First-principles data

formula & space group & method & magnetic moment [μB/atom] & observed \\
\hline
Co3 Ge1 & Pm3̄m & BLYP & 0.78 & - \\
Ni1 Pt1 & R3̄m & optB86b-vdW & 0.49 & Ni0.5Pt0.5 (alloy, Fm-3m): saturation moment per atom 0.22 μB (average moment per atom) \\